First-principles data

HSE06 predicts that the point defect Lu_{Gd} in M-GdTaO4 (1-in-4 replacement) has a theoretical widest band gap in the vicinity of the Fermi level of 5.594 eV, a theoretical ε(lowest unoccupied) − ε(highest occupied) of 5.594 eV, a total magnetization of the cell of 21 μ_B and a largest on-site spin moment of 6.935 μ_B.

HSE06 gives BiCrF6 (space group R-3) a theoretical widest band gap in the vicinity of the Fermi level of 4.946 eV, a theoretical ε(lowest unoccupied) − ε(highest occupied) of 4.946 eV and a largest on-site spin moment of 2.859 μ_B.

HSE06 predicts that the point defect Pb_{Bi} (site 2 of 2) in SrBi2HfO6 (space group R3) (1-in-6 replacement) has a theoretical widest band gap in the vicinity of the Fermi level of 2.720 eV, a theoretical ε(lowest unoccupied) − ε(highest occupied) of 0.718 eV, a total magnetization of the cell of 1 μ_B and a largest on-site spin moment of 0.166 μ_B.

HISS predicts that Ta2VO6 (space group P42/mnm) (remark: not the ground state) has a theoretical widest band gap in the vicinity of the Fermi level of 2.393 eV, a theoretical ε(lowest unoccupied) − ε(highest occupied) of 2.393 eV and a largest on-site spin moment of 2.404 μ_B.

PBEsol gives S substituting for As in In3Al3P2As4 (space group C222) (25% S) a theoretical widest band gap in the vicinity of the Fermi level of 0.986 eV and a theoretical ε(lowest unoccupied) − ε(highest occupied) of 0.000 eV.

HSE06 gives Hf3GeO8 (space group P2/m) a theoretical widest band gap in the vicinity of the Fermi level of 4.285 eV and a theoretical ε(lowest unoccupied) − ε(highest occupied) of 4.285 eV.

PBE0@PBE predicts that the neutral point defect V_{Se} (site 1 of 7) in ordered W0.5Mo0.5S0.25Se1.75 (space group P3m1) (36-atom simulation cell) has a theoretical widest band gap in the vicinity of the Fermi level of 1.725 eV and a theoretical ε(lowest unoccupied) − ε(highest occupied) of 1.725 eV.

HSE06 predicts that the point defect Ag_{Zn} (site 1 of 2) in InZnBr3 (space group P1) (1-in-6 replacement) has a theoretical widest band gap in the vicinity of the Fermi level of 2.926 eV and a theoretical ε(lowest unoccupied) − ε(highest occupied) of 0.000 eV.

rMS-RPBEl gives ordered AgAlSe1.5Te0.5 (space group C2) a theoretical widest band gap in the vicinity of the Fermi level of 1.528 eV and a theoretical ε(lowest unoccupied) − ε(highest occupied) of 1.528 eV.

HISS predicts that the neutral point defect V_{O} (3-fold site) in Na2Li2IrO4 (space group C2/m) (27-atom simulation cell) (remark: doubtful) has a theoretical widest band gap in the vicinity of the Fermi level of 2.197 eV.

r2SCAN gives the neutral point defect Cu_{i} in ordered Ba0.5Sr0.5Al2O4 (space group P-31m) (42-atom simulation cell) a theoretical widest band gap in the vicinity of the Fermi level of 3.254 eV and a theoretical ε(lowest unoccupied) − ε(highest occupied) of 0.000 eV.

HSE06 predicts that the neutral point defect Y_{In} in Y3Sc2InN6 (space group P4mm) (48-atom simulation cell) has a theoretical widest band gap in the vicinity of the Fermi level of 1.233 eV and a theoretical ε(lowest unoccupied) − ε(highest occupied) of 1.233 eV.

DD-PBE0 predicts that a neutral Bi vacancy in K4Ag2SbBi (space group Amm2) (32-atom cell) has a theoretical widest band gap in the vicinity of the Fermi level of 0.607 eV and a largest on-site spin moment of 0.043 μ_B.

PBEsol gives S substituting for Se (site 1 of 4) in MgCd3Se4 (space group P3m1) (1 in 16) a theoretical widest band gap in the vicinity of the Fermi level of 0.888 eV and a theoretical ε(lowest unoccupied) − ε(highest occupied) of 0.888 eV.

HSE03 predicts that InAl3As2Sb2 (space group Cmm2) has a theoretical widest band gap in the vicinity of the Fermi level of 1.025 eV and a theoretical ε(lowest unoccupied) − ε(highest occupied) of 1.025 eV.

HSE06 predicts that Cu2GaAlTe4 (space group I-42m) has a theoretical widest band gap in the vicinity of the Fermi level of 1.055 eV and a theoretical ε(lowest unoccupied) − ε(highest occupied) of 1.055 eV. Experiment gives Cu2GaAlTe4 (alloy, I-42d) a band gap of 1.42 eV (nanostructure).

HSE06 predicts that In3GaAl3N7 (space group Cm) has a theoretical widest band gap in the vicinity of the Fermi level of 2.115 eV and a theoretical ε(lowest unoccupied) − ε(highest occupied) of 2.115 eV.

GW (G0W0@r²SCAN) gives BaYF5 (space group C2/c) a theoretical widest band gap in the vicinity of the Fermi level of 10.91 eV and a theoretical ε(lowest unoccupied) − ε(highest occupied) of 10.91 eV.

PBEsol gives V substituting for Cr in K2Cr2O7 (space group C2/c) (1 in 8) (remark: doubtful) a theoretical widest band gap in the vicinity of the Fermi level of 2.455 eV.

r2SCAN predicts that Al6N2P3As (space group Cm) has a theoretical widest band gap in the vicinity of the Fermi level of 1.061 eV and a theoretical ε(lowest unoccupied) − ε(highest occupied) of 1.061 eV.

LC-ωPBE gives a neutral Zn interstitial in Zn4SeTe3 (space group P3m1) (32-atom cell) a theoretical widest band gap in the vicinity of the Fermi level of 4.138 eV, a theoretical ε(lowest unoccupied) − ε(highest occupied) of 4.138 eV, a total magnetization of the cell of 0.000 μ_B and a largest on-site spin moment of 0.000 μ_B.

TASK predicts that SiO2 (space group P1) has a theoretical widest band gap in the vicinity of the Fermi level of 8.651 eV and a theoretical ε(lowest unoccupied) − ε(highest occupied) of 8.651 eV. In the lab, SiO2 (phase not stated) shows a band gap of 9.0 eV (indirect).

GW (G0W0@r²SCAN) gives Pb5SnS5Se (space group Pm) a theoretical widest band gap in the vicinity of the Fermi level of 0.235 eV and a theoretical ε(lowest unoccupied) − ε(highest occupied) of 0.235 eV.

LAK gives antiferrodistortive SrTiO3 a theoretical widest band gap in the vicinity of the Fermi level of 2.476 eV and a theoretical ε(lowest unoccupied) − ε(highest occupied) of 2.476 eV. As measured, it has a band gap of 3.22 eV (perovskite, single crystal, 8 K, photoluminescence).

HISS gives CaMnP2O7 (space group P-1) a theoretical widest band gap in the vicinity of the Fermi level of 6.566 eV, a theoretical ε(lowest unoccupied) − ε(highest occupied) of 6.566 eV and a largest on-site spin moment of 4.498 μ_B.

HSE06 predicts that the neutral point defect Eu_{Mg} in EuMg2H6 (space group P4/mmm) (36-atom simulation cell) has a theoretical widest band gap in the vicinity of the Fermi level of 1.521 eV, a theoretical ε(lowest unoccupied) − ε(highest occupied) of 1.521 eV, a total magnetization of the cell of 35 μ_B and a largest on-site spin moment of 6.838 μ_B.

TM predicts that the neutral point defect Zn_{i} in Zn3Al2Te6 (space group R3) (33-atom simulation cell) has a theoretical widest band gap in the vicinity of the Fermi level of 0.986 eV and a theoretical ε(lowest unoccupied) − ε(highest occupied) of 0.986 eV.

HSE06 gives TiFeIrGa (space group F-43m) a theoretical widest band gap in the vicinity of the Fermi level of 1.345 eV and a theoretical ε(lowest unoccupied) − ε(highest occupied) of 1.345 eV.

M05-2X predicts that Gd substituting for In in InSiTe3 (space group P-31m) (1 in 6) has a theoretical widest band gap in the vicinity of the Fermi level of 3.345 eV, a theoretical ε(lowest unoccupied) − ε(highest occupied) of 3.345 eV, a total magnetization of the cell of 7 μ_B and a largest on-site spin moment of 7.022 μ_B.

r2SCAN gives RbCd4P2As (space group R-3m) a theoretical widest band gap in the vicinity of the Fermi level of 0.263 eV and a theoretical ε(lowest unoccupied) − ε(highest occupied) of 0.263 eV.

HSE06 gives the neutral point defect Vac_{Ni} in Ni2VPO7 (space group Cm) (33-atom simulation cell) a theoretical widest band gap in the vicinity of the Fermi level of 1.925 eV, a theoretical ε(lowest unoccupied) − ε(highest occupied) of 1.925 eV, a total magnetization of the cell of 8 μ_B and a largest on-site spin moment of 1.774 μ_B.

r2SCAN gives the neutral point defect V_{F} (next to 1 Al) in Na2MgAlF7 weberite (44-atom simulation cell) a theoretical widest band gap in the vicinity of the Fermi level of 5.633 eV and a theoretical ε(lowest unoccupied) − ε(highest occupied) of 1.146 eV.